Computed values

PBEsol gives LiScO2 (Pnma) a Debye temperature from elastic constants of 571.4 K. Experiment gives unstrained AgCl (rock-salt, Fm-3m) a band gap of 3.2 eV (300 K, indirect). PBE0@PBE predicts that NaCl-type AgCl (-3% (110) biaxial strain) has a calculated VBM–CBM gap of 2.93 eV. LDA gives tetragonal TaIrCoAl (P4mm) a ΔE_f of -0.61 eV/atom. PBEsol predicts that trigonal Li2H (P-3m1) has a calculated VBM–CBM gap of 0.00 eV. PBEsol predicts that trigonal Ce2NAs (P3m1) (using the Y2NAs cell parameters) has an average Fermi velocity of 0.484 10⁵ m/s, a degree of spin polarisation around E_F of 91.90 % and a maximum spin magnetic moment on a single atom of 0.800 μ_B. PET-OMat-S+D3(BJ) (machine-learned potential) gives rhombohedral Sn5Ge6Si3 (R3m) (remark: without LO-TO splitting) an ω_max(Γ) of 369 cm^-1. rigid-ion Morse (force field) gives monoclinic SnSi2O6 (C2) (+1.2% (100) biaxial strain) (remark: doubtful: it relaxed to a cell whose proportions differ from the given one's by over 8%) an E_strained − E_unstrained of 0.602 meV/atom and an avg. in-plane stress (+ = tension) of 0.533 GPa. LDA gives orthorhombic ordered Ge0.125Si0.875 (Amm2) (+0.5% (100) biaxial strain) an electron band mass of 0.32 m_0. PBEsol predicts that monoclinic ordered Ge0.5Si0.5O2 (P2) has an average distance from the Ge site to the atoms in its nearest-neighbour shell of 1.941 Å. PBEsol predicts that rhombohedral ordered Ge0.75Si0.25O2 (R-3) (ε_[1-100] = +0.8%, uniaxial) has a calculated VBM–CBM gap of 1.54 eV. GFN1-xTB (tight binding) gives orthorhombic TiV2WN4 (Pmm2) (+0.8% (001) biaxial strain) an E_strained − E_unstrained of 2.067 meV/atom and an avg. in-plane stress (+ = tension) of 4.700 GPa. PBE predicts that In3GaAlN5 (Cm) (remark: doubtful) has a harmonic mean of the directional hole effective masses of 0.140 m_0. LDA predicts that ScInAlN3 (C2/m) has a ΔE_f of -1.17 eV/atom. MACE-MPA-0 (machine-learned potential) gives AuCuSnBi (P2/m) (+1.6% uniaxial strain along [010]) a volume per atom of 23.0 Å³ per atom. EAM (force field) predicts that hcp Re (P63/mmc) (+3% biaxial strain in the (11-20) plane, other dimensions held) (remark: without LO-TO splitting) has an ω_max(Γ) of 226 cm^-1. PBE gives orthorhombic SnGe3S2Se2 (Imm2) a calculated minimum direct band gap of 0.473 eV. HSE06 gives tetragonal KLaTi2O6 (I-42m) (using the KLaZr2O6 cell parameters) a calculated minimum direct band gap of 2.974 eV. PET-OMat-S (machine-learned potential) predicts that CuO (P63mc) has a lowest optical phonon frequency at Γ (imaginary shown as negative) of 63.39 cm^-1. PET-OMat-S (machine-learned potential) gives FePt2Ni3 (P4/mmm) (+1% biaxial strain in the (001) plane) an E_strained − E_unstrained of 1.391 meV/atom and an avg. in-plane stress (+ = tension) of 1.628 GPa. PBE gives tetragonal ordered Cd0.8Hg0.2S (I-4m2) ([100]–[001] shear strain: +3%) a mean nearest-neighbour distance of 2.568 Å, a shortest Hg nearest-neighbour distance of 2.593 Å and a longest Hg–X distance (X = first-shell neighbor) of 2.595 Å. PET-OMat-S (machine-learned potential) predicts that cubic MnFePt6 (Fm-3m) has a polycrystalline shear modulus in the Voigt-Reuss-Hill approximation of 76.26 GPa, an isotropic Young's modulus in the Voigt–Reuss–Hill (VRH) scheme of 203.5 GPa, a c11 of 271.4 GPa, a c12 of 170.6 GPa and a c44 of 100.7 GPa. Measurements on unstrained SnO2 (P42/mnm) find a volume of 11.97 Å³/atom (diffraction). PBEsol gives rutile SnO2 (P42/mnm) (+2.4% (110) biaxial strain) a volume per atom of 12.7 Å³ per atom. PBE+U gives hexagonal BaMn5O7 (P63mc) a ΔE_f of -2.06 eV/atom. MACE-MPA-0 (machine-learned potential) predicts that rhombohedral In3Al2P2As3 (R3m) has a polycrystalline shear modulus in the Voigt-Reuss-Hill approximation of 26.67 GPa, an isotropic Young's modulus in the Voigt–Reuss–Hill (VRH) scheme of 70.51 GPa, a c11 of 112.2 GPa, a c12 of 48.46 GPa, a c13 of 38.21 GPa and a c33 of 119.3 GPa.